Calculations on a (111)-oriented Pd surface (13.7 Å slab) with revPBE yield a workfunction of 4.94 eV. Measurements on it find a work function of 5.55 eV ((111) face).
With HSE06, we obtain for C substituting for N in Li3N (space group P6/mmm) (under +1% of biaxial strain in the (0001) plane, 1 in 8) a calculated maximum bandgap in the neighbourhood of the Fermi energy of 0.699 eV, a calculated HOMO-LUMO energy gap ΔEHL of 0.000 eV, a total spin moment per cell of 1 Bohr magnetons and a highest spin moment of any atom of 0.489 Bohr magnetons. When undoped Li3N (hexagonal alpha-Li3N, P6/mmm) is measured, the band gap is 2.18 eV (single crystal, optical measurement).
Calculations on a (010)-oriented orthorhombic ordered Mg0.5Cd0.5Se surface (space group Pmn21, orthorhombic) (8.5 Å slab) with PBEsol+D3(BJ) yield an E_vac − E_CBM of 4.11 eV.
With LDA, we obtain for substitutional Bi on the W site (site 2 of 2) in orthorhombic W2MoVS8 (space group Pmm2, orthorhombic) (1 out of 4) (remark: doubtful: it includes the strain energy of another functional's geometry) a substitutional energy of 5.71 eV.
Calculations on monoclinic Sc5Ta5Ge6 (space group Pm, monoclinic) with PBE yield a density of states N(E) averaged over approximately EF ± 0.4 eV of 0.644 states/eV per atom.
Calculations on L12 Pd3Fe (space group Pm-3m) with PBE yield a total magnetic moment per atom of 1.05 μB per atom. Experiment gives it a saturation moment per atom of 1.09 μB (experimental moment per formula unit).
Calculations on neutral Cs on the K site in tetragonal ordered Cs0.5K0.5HF2 (space group I422, tetragonal) (+1.6% biaxial strain in the (001) plane, 32-atom supercell) with HSE06@PBE yield a calculated maximum bandgap in the neighbourhood of the Fermi energy of 8.824 eV and a calculated HOMO-LUMO energy gap ΔEHL of 8.824 eV.
Calculations on ZrTiSi2O8 (space group P-4m2) with LAK yield an average volume per atom of 22.0 Å³/atom.
With optB88-vdW, we obtain for hexagonal NaTlIn2C2 (space group P-6m2, hexagonal) a density of states N(E) averaged over approximately EF ± 0.4 eV of 0.250 states/eV per atom.
Calculations on the (110) surface of chalcopyrite AgGaS2 (space group I-42d) (6.0 Å film) with PBE+D3(BJ) yield a calculated Eg (direct) of 1.896 eV. Experimentally, bulk AgGaS2 (chalcopyrite, I-42d) has a band gap of 2.55 eV.
With PBE, we obtain for the (10-10) surface of wurtzite GeC (space group P63mc) (14.1 Å film, hydrogen-capped) an E_vac − E_VBM of 4.35 eV.
Calculations on substitutional O on the P site in tetragonal B2PN (space group P-4m2, tetragonal) (1 out of 8) with rSCAN yield a calculated maximum bandgap in the neighbourhood of the Fermi energy of 0.597 eV and a calculated HOMO-LUMO energy gap ΔEHL of 0.597 eV.
With PBE+D3(BJ), we obtain for BiSbSe2Te (space group R3m) (remark: without LO-TO splitting) a highest-frequency Γ mode without LO–TO splitting of 180 1/cm. Experimentally, BiSbSe2Te (R3m) has a highest zone-centre phonon of 186.6 cm⁻¹ (5 K, polarised Raman scattering).
Calculations on substitutional Si on the Al site in tetragonal ordered Sc0.25In0.5Al0.25N (space group P-42m, tetragonal) (1 out of 4) with revPBE (remark: doubtful: it includes the strain energy of another functional's geometry) yield a substitutional energy of 0.85 eV.
With PET-OMat-S (machine-learned potential), we obtain for GaAlSe3 (space group Cc) an average volume per atom of 26.2 Å³/atom.
With revPBE+D3(BJ), we obtain for a (11-20)-oriented rhombohedral ordered In0.6Ga0.4As0.2Sb0.8 surface (space group R3m, rhombohedral) (4.5 Å slab) an E_vac − E_CBM of 3.46 eV.